First-principles data

Task: estimate the DFT-LDA result for AlB3N4 in Imm2 (remark: doubtful).
Answer: hole effective mass (harmonic mean over directions) 1.121 m₀

Q: What does AM05 give for BeHg₂Zn₂O₅ in C2/m?
A: The cell volume per atom is 11.7 Å³ per atom.

Q: What does DFT (PBEsol) give for YAlN₂ in R3̄m (remark: without LO-TO splitting)?
A: The ω_max(Γ) is 622 1/cm.

Task: estimate the DFT (PBEsol) result for MgCdCu₂O₄ in Pm (remark: doubtful: the cell may not be fully relaxed).
Answer: magnetization M 0.17 μB/atom

Q: What does PET-MAD-S 1.6 (machine-learned potential) give for ordered Ge₀.₅Si₀.₅O₂ in I4̄ (remark: without LO-TO splitting)?
A: The ω_max(Γ) is 1011 1/cm.

Task: estimate the DFT-LDA result for MgCdSnGeO6 in R3.
Answer: calculated direct band gap 1.946 eV

Task: estimate the DFT (PBEsol) result for EuZnSi in Immm.
Answer: magnetization M 2.32 μB/atom

Q: What does DFT (PBE) give for ordered Sc₀.₇₅In₀.₂₅N in C2/m (at 3 GPa)?
A: The first-shell Sc bond distance (max.) is 2.284 Å and the relative volume variation is -1.532 %.

Q: What does DFT-LDA give for zinc-blende gallium(III) phosphide in F4̄3m?
A: The εs is 12.5.
Experiment gives it a static permittivity of 10.75 (low temperature).

Q: What does DFT (PBEsol) give for CsRbIn2Cl6 in F-43m?
A: The formation energy from the elements is -1.49 eV per atom.

Q: What does PET-OMat-S (machine-learned potential) give for CoAg in P6̄m2?
A: The cell volume per atom is 14.6 Å³ per atom.

Task: estimate the revPBE result for MnCo₃ in P4/mmm.
Answer: electronic DOS in a window of about ±0.2 eV centered on the Fermi energy 0.891 states/eV per atom, mean Fermi speed 2.439 10⁵ m/s, spin polarization near the Fermi level -62.90 % and maximum local spin moment 3.287 Bohr magnetons
Experiment gives Co0.75Mn0.25 (alloy, Fm-3m) an ordered moment of 0.6 μB (for Co, average moment).